Calculated properties

BN in No. 194 was studied in r2SCAN+rVV10 (remark: has imaginary modes; without LO-TO splitting), where its highest phonon wavenumber at q = 0 (without LO–TO splitting) equals 1374 cm⁻¹. In experiments on it, the highest zone-centre phonon is 1370 cm⁻¹ (hexagonal, Lorentz oscillator parameters from literature infrared data).
Within r2SCAN+U, CaScMo2O8 in I-4 (remark: without LO-TO splitting) is found to have a highest phonon wavenumber at q = 0 (without LO–TO splitting) of 876 cm⁻¹.
Within DFT-r2SCAN, Ba5Ho8Zn4O21 in No. 87 (remark: without LO-TO splitting) is found to have a highest phonon wavenumber at q = 0 (without LO–TO splitting) of 605 cm⁻¹.
Mn2NbSe6 in C2/m was studied in r2SCAN+rVV10 (remark: without LO-TO splitting), where its highest phonon wavenumber at q = 0 (without LO–TO splitting) equals 278 cm⁻¹.
beta-Cu2As2O7 was studied in DFT-r2SCAN (remark: has imaginary modes; without LO-TO splitting), where its highest phonon wavenumber at q = 0 (without LO–TO splitting) equals 980 cm⁻¹.
Within r2SCAN+rVV10, SrLaCuTe2S in No. 63 (remark: without LO-TO splitting) is found to have a highest phonon wavenumber at q = 0 (without LO–TO splitting) of 281 cm⁻¹.
U4CoGa12 in No. 229 was studied in DFT-r2SCAN (remark: without LO-TO splitting), where its highest phonon wavenumber at q = 0 (without LO–TO splitting) equals 228 cm⁻¹.
LaPd3S4 in No. 223 was studied in DFT-r2SCAN (remark: without LO-TO splitting), where its highest phonon wavenumber at q = 0 (without LO–TO splitting) equals 343 cm⁻¹.
Within DFT-r2SCAN, Hf(CN2)2 in No. 60 (remark: without LO-TO splitting) is found to have a highest phonon wavenumber at q = 0 (without LO–TO splitting) of 2312 cm⁻¹.
tetragonal PbBi2Nb2O9 was studied in DFT-r2SCAN (remark: has imaginary modes; without LO-TO splitting), where its highest phonon wavenumber at q = 0 (without LO–TO splitting) equals 787 cm⁻¹.
Ag3InAl2Se6 in No. 82 was studied in r2SCAN+rVV10 (remark: without LO-TO splitting), where its highest phonon wavenumber at q = 0 (without LO–TO splitting) equals 374 cm⁻¹.
Y2MoSiO8 in I-4 was studied in DFT-r2SCAN (remark: without LO-TO splitting), where its highest phonon wavenumber at q = 0 (without LO–TO splitting) equals 896 cm⁻¹.
Within r2SCAN+rVV10, Sn4S5 in No. 87 (remark: without LO-TO splitting) is found to have a highest phonon wavenumber at q = 0 (without LO–TO splitting) of 205 cm⁻¹.
RbNaO in No. 129 was studied in DFT-r2SCAN (remark: without LO-TO splitting), where its highest phonon wavenumber at q = 0 (without LO–TO splitting) equals 308 cm⁻¹.
Within DFT-r2SCAN, Cu2V2O7 in Fdd2 (remark: without LO-TO splitting) is found to have a highest phonon wavenumber at q = 0 (without LO–TO splitting) of 979 cm⁻¹.
YCuOS in No. 129 was studied in DFT-r2SCAN (remark: without LO-TO splitting), where its highest phonon wavenumber at q = 0 (without LO–TO splitting) equals 552 cm⁻¹.
Within PBEsol+U, Ag3FeF8 in No. 1 (remark: without LO-TO splitting) is found to have a highest phonon wavenumber at q = 0 (without LO–TO splitting) of 513 cm⁻¹.
Within r2SCAN+rVV10, Sr(H2PO2)2 in No. 15 (remark: without LO-TO splitting) is found to have a highest phonon wavenumber at q = 0 (without LO–TO splitting) of 2448 cm⁻¹.
Within DFT-r2SCAN, SrAuScS3 in No. 11 (remark: without LO-TO splitting) is found to have a highest phonon wavenumber at q = 0 (without LO–TO splitting) of 313 cm⁻¹.
Within DFT-r2SCAN, spinel CdCr2S4 (remark: without LO-TO splitting) is found to have a highest phonon wavenumber at q = 0 (without LO–TO splitting) of 387 cm⁻¹. When it is measured, the highest zone-centre phonon is 396 cm⁻¹ (cubic spinel, single crystal, Raman scattering).
Within r2SCAN+U, KTi2F7 in No. 10 (remark: without LO-TO splitting) is found to have a highest phonon wavenumber at q = 0 (without LO–TO splitting) of 557 cm⁻¹.
β-CrAsO4 was studied in r2SCAN+U (remark: without LO-TO splitting), where its highest phonon wavenumber at q = 0 (without LO–TO splitting) equals 917 cm⁻¹.
AgAsSe2 in No. 166 was studied in DFT-r2SCAN (remark: has imaginary modes; without LO-TO splitting), where its highest phonon wavenumber at q = 0 (without LO–TO splitting) equals 201 cm⁻¹.
Er3CuSiS7 in No. 173 was studied in DFT-r2SCAN (remark: without LO-TO splitting), where its highest phonon wavenumber at q = 0 (without LO–TO splitting) equals 559 cm⁻¹.